According to r2SCAN+rVV10, A15 Ta$_{3}$Au has a volume of 17.5 A^3/atom. In experiments on it, the volume is 17.78 Å³/atom (diffraction). According to r²SCAN, an interstitial B atom in Ni$_{7}$PtSi$_{8}$ (P$\bar{1}$) has a volume occupied by a single inserted B atom of 9.2 Å3 and a total magnetic moment of the cell with one extra B atom relative to the pristine cell of 0.00 Bohr magnetons. At the r²SCAN level, Sr$_{4}$LaFe$_{4}$CrO$_{15}$ (Cm) shows a mass density of 5.91 g/cm3, an energy relative to the most stable decomposition products of 21 meV/atom, a cohesive energy E$_{c}$ of 5.51 eV/atom and a N(E$_{F}$) of 0.14 per eV per atom. According to r²SCAN, rhombohedral BaBiO$_{3}$ has a volume of 16.6 A^3/atom. In experiments on it, the volume is 16.52 Å³/atom (diffraction). According to GGA-PBEsol, a dilute Sn solute in ZrSi2 (Cmcm) has a dilute heat of solution of Sn of 0.50 eV, an enthalpy of dissolution per Sn atom at saturation of 0.50 eV and a Sn solute misfit volume ΔV of 8.6 Å3. At the r²SCAN level, FeCo6Al5 (P-3m1) shows a mass density of 6.62 g/cm3, an energy relative to the most stable decomposition products of 20 meV/atom, a cohesive energy E$_{c}$ of 4.72 eV/atom and a N(E$_{F}$) of 0.35 per eV per atom. At the HSE level, Ga$_{3}$SiCN$_{3}$ (Pm) shows a calculated direct band gap of 3.82 eV and a calculated band gap with SOC of 3.82 eV. According to r2SCAN+rVV10, Sc$_{3}$TiO$_{6}$(11$\bar{2}$3) surface (R$\bar{3}$) (remark: may be polar) has a surface formation energy of 1.57 J/m^2. At the r²SCAN level, 8H hexagonal perovskite Ba$_{2}$CrTaO$_{6}$ shows a calculated VBM–CBM gap of 2.25 eV. According to G0W0 from r2SCAN, Ca$_{2}$(O$_{2}$)F$_{2}$ (P$\bar{3}$m1) has a calculated electronic energy gap E$_{g}$ in the G0W0 approximation of 7.14 eV. According to r2SCAN+rVV10, the (0001) surface of Ti3GeC2 (P63/mmc) has a surface formation energy of 2.71 J/m^2. At the r²SCAN level, the (310) surface of Ca2Zn(PO4)2 (C2/m) shows a surface formation energy of 0.52 J/m^2.